First-principles data

KHgTe (#12); DFT-PBEsol; mh* (harmonic average over directions): 0.729 m₀; shear modulus (VRH average): 6.80 GPa; Hill Young's modulus EH: 18.40 GPa; Poisson's ratio from the Hill-averaged bulk and shear moduli: 0.353; polycrystalline P-wave velocity: 2.261 km s⁻¹
Mg2CoSn (P63/mmc); PET-OMat-S (machine-learned potential) (remark: without LO-TO splitting); ω_max(Γ): 275 cm⁻¹
Sc2Hg3Sb4 (P-43m), +3.6% uniaxial strain along [110], other dimensions held; DFT-PBEsol (remark: doubtful: the gap is so narrow that the bands may be inverted); effective mass of electrons: 0.09 m₀
In5P3As2 (#5); DFT-PBEsol; shear modulus (VRH average): 29.94 GPa; Hill Young's modulus EH: 77.41 GPa; Poisson's ratio from the Hill-averaged bulk and shear moduli: 0.293; Vickers hardness (empirical model): 4.521 GPa; polycrystalline P-wave velocity: 4.464 km s⁻¹
AuFeFBr3 (#1); HSE06+D3; mean atomic volume: 31.4 Å^3/atom
Cu2CoCl4 (#121); PBEsol+SOC; net spin moment: 0.43 μ_B/atom
TaCo3 (#166); SevenNet-l3i5 (machine-learned potential); mean atomic volume: 12.0 Å^3/atom [experiment: volume = 12.21 Å³/atom (diffraction)]
TaRuFe2 (P4/mmm); PBEsol+SOC; calculated band gap: 0.00 eV